DFT results

1. orthorhombic Ag2PdF3Br in Amm2: DFT-PBEsol (remark: without LO-TO splitting) highest Γ-point phonon frequency 505 1/cm
2. orthorhombic PbAg2GeO4 in I222, at 12 gigapascals: SCAN hole eff. mass (directional harmonic avg.) 0.798 m_e
3. trigonal KZnCoH6 in P312, at 15 gigapascals: DFT-r2SCAN (remark: doubtful: the cell's symmetry or starting geometry may have kept it from a lower structure) V/N 7.8 Å³ per atom
4. trigonal Pt2In3 in P-3m1, -2% [11-20] uniaxial strain: DFT-PBEsol near-Fermi-level density of states (DOS, window half-width ≈ 0.2 eV) 0.243 states/eV per atom, stress along the uniaxial loading direction (positive for tension) -1.882 GPa
5. hexagonal NiAuPd3Al in P-6m2, cell parameters taken from NiAuPd3In: AM05 near-Fermi-level density of states (DOS, window half-width ≈ 0.2 eV) 0.546 states/eV per atom
6. monoclinic C16H10HgN4S4 in C2: rVV10 unit-cell edge length a 23.13 Å, lattice constant b 4.883 Å, cell parameter along the c axis 8.039 Å, crystal density 2.269 g/cm3, mean NN distance 1.271 Å, lattice angle β of the conventional cell 108.9 deg; vs measured: a = 23.066, b = 5.003, c = 8.022 Å (single crystal, 105 K, single-crystal diffraction, on the paper's own axes)
7. CsRb2AsO4 in I-42m, on the lattice of CsK2AsO4: DFT-HSE06 calculated band-gap energy 5.33 eV
8. tetragonal La2TbAg in P4/mmm: HSE03 calculated band-gap energy 0.00 eV
9. trigonal ZrSeTe in P3m1, -1.2% equibiaxial strain in (0001): rev-vdW-DF2 V/N 26.9 Å³ per atom
10. Ca4RhSn3 in Pmm2: DFT-PBEsol (remark: doubtful: it relaxed to a cell whose proportions differ from the given one's by over 8%) ΔEf -0.59 eV atom⁻¹
11. tetragonal LaAuCuGa2 in P4/nmm: DFT-PBEsol near-Fermi-level density of states (DOS, window half-width ≈ 0.2 eV) 0.588 states/eV per atom
12. orthorhombic Cd3Be2Se5 in Imm2: PET-OMAD-S (machine-learned potential) wavenumber of the lowest-lying optical phonon at the Brillouin zone centre (negative if imaginary) 38.55 1/cm
13. AlIn2Se3 in P1, +3.6% uniaxial strain along [010]: HSE06+D3 longest Al bond length in the first coordination shell 2.694 Å, ⟨ε⊥⟩ -0.876 %
14. tetragonal Cs2TaOBr5 in I4mm: GW (G0W0 from HSE06) calculated band-gap energy 4.89 eV
15. Rb2Ag2ZrSe4 in C222: TASK median ħω of optical transitions 6.594 eV
16. triclinic KPH in P1, +3% strain along the [100] axis, no transverse cell relaxation: TASK calculated Eg (direct) 3.933 eV
17. anticotunnite dilithium oxide, +3% biaxial strain in (100), no Poisson relaxation: SevenNet-l3i5+D3(BJ) (machine-learned potential) ΔE vs. the undeformed cell 7.025 meV atom⁻¹, mean in-plane normal stress in the tension-positive convention 4.719 GPa
18. monoclinic Cu4PdSn in C2: DFT-r2SCAN ΔEf -0.07 eV atom⁻¹
19. cubic CoFe7 in Fm-3m: optB86b-vdW near-Fermi-level density of states (DOS, window half-width ≈ 0.2 eV) 1.352 states/eV per atom, spin polarisation of the electronic states near the Fermi level -60.93 %, highest spin moment of any atom 2.559 μ_B
20. trigonal IrAg2CuAl4 in P3m1: TPSS (remark: doubtful: it includes the strain energy of another functional's geometry) ΔEf -0.25 eV atom⁻¹
21. orthorhombic TaRhCoPt in Pmmm, +0.5% [001] uniaxial strain: DFT-PBEsol magnetic moment per atom 0.17 μB per atom
22. trigonal ZrSn2S6 in P-31c: r2SCAN+D3(BJ) hole eff. mass (directional harmonic avg.) 0.733 m_e, E − E(P-31m order, 67% unlike pairs) -0.919 meV atom⁻¹
23. tetragonal SrPdMnGe2 in I-4m2: DFT-PBEsol ΔEf -0.52 eV atom⁻¹
24. trigonal ordered MoSSe0.5Te0.5 in P3m1, -3% equibiaxial strain in (0001): r2SCAN+D3(BJ) wavenumber of the lowest-lying optical phonon at the Brillouin zone centre (negative if imaginary) 30.05 1/cm